Simulation summary

HSEsol run on L12 uranium trialuminide, uniaxial strain ε = +2.25% along [001] (remark: not the ground state) finished: atomic volume = 19.5 Å^3/atom; vs experiment: unstrained UAl3 (Pm-3m): volume = 19.23 Å³/atom (diffraction)
WC run on orthorhombic FePd4Au in Pmmm, orthorhombic, udud magnetic order finished: maximum local spin moment = 3.209 μB, total energy with respect to the ferromagnetically initialised state = 89.85 meV per Fe atom
PET-OMAD-S (machine-learned potential) run on orthorhombic ZrPd6Ga in Amm2, orthorhombic, (001) in-plane biaxial strain of +0.5% finished: atomic volume = 15.1 Å^3/atom
PET-OMat-S (machine-learned potential) run on monoclinic Ti2CoSb in P2_1/m, monoclinic finished: formation energy = -0.40 eV/atom
PET-MAD-S 1.6 (machine-learned potential) run on orthorhombic In3BP4 in Imm2, orthorhombic (remark: without LO-TO splitting) finished: ω_max(Γ) = 955 cm^-1
hybrid DFT (HSE06) run on monoclinic ordered ZrPtSn0.25Ge0.25Si0.5 in Pm, monoclinic, uniaxial strain ε = -2.4% along [001] finished: computed smallest direct gap = 1.405 eV, direction-averaged hole mass m_h (harmonic mean) = 0.397 m₀, energy relative to the unstrained structure = 7.275 meV per atom, tension-positive uniaxial stress = -4.946 GPa
EAM (force field) run on orthorhombic Pt3Ti2CuAl6 in Cmmm, orthorhombic (remark: doubtful: it relaxed to a cell whose proportions differ from the given one's by over 8%) finished: lowest zone-center optical phonon frequency (negative if imaginary) = 58.48 cm^-1
hybrid DFT (HSE06) run on rhombohedral Mn3Sn2Se2 in R-3m, rhombohedral, FM state finished: computed bandgap energy = 0.00 eV
hybrid DFT (HSE06) run on SnGe4Se5 in C2/m, -1% uniaxial strain along [100] finished: computed bandgap energy = 0.00 eV
DFT (LDA) run on trigonal Ga2Bi2Se5 in P-3m1, trigonal finished: density of states within about 0.2 eV of the Fermi energy = 0.228 states/eV per atom
v2-sregTM run on orthorhombic IrCu2Al4 in Cmmm, orthorhombic, under an applied pressure of 3 GPa finished: density of states within about 0.2 eV of the Fermi energy = 0.242 states/eV per atom
hybrid DFT (HSE06) run on tetragonal AlHf2NbO8 in I-4m2, tetragonal, -2.4% equibiaxial strain in (001), other strain components zero finished: lowest photon energy hν with α ≥ 10 μm⁻¹ = 5.696 eV, reflectance at 589 nm = 11.07 %, n at 589 nm = 1.997, absorption index k at 589 nm = 0.000, n at 193 nm = 2.487, absorption index k at 193 nm = 0.381
hybrid DFT (HSE06) run on VNi2Al in Fm-3m finished: computed bandgap energy = 0.00 eV; vs experiment: band gap = 0 eV (Heusler, a metal, no gap)
MACE-MPA-0 (machine-learned potential) run on orthorhombic V2WSi6 in C222, orthorhombic, uniaxial strain ε = +1% along [001] finished: energy relative to the unstrained structure = 1.615 meV per atom, tension-positive uniaxial stress = 3.987 GPa
OFR2 run on trigonal Ag2CuBi3 in P3m1, trigonal finished: density of states within about 0.2 eV of the Fermi energy = 0.353 states/eV per atom
DFT (r2SCAN) run on rhombohedral Sc3Ti5C8 in R-3m, rhombohedral finished: formation energy = -0.78 eV/atom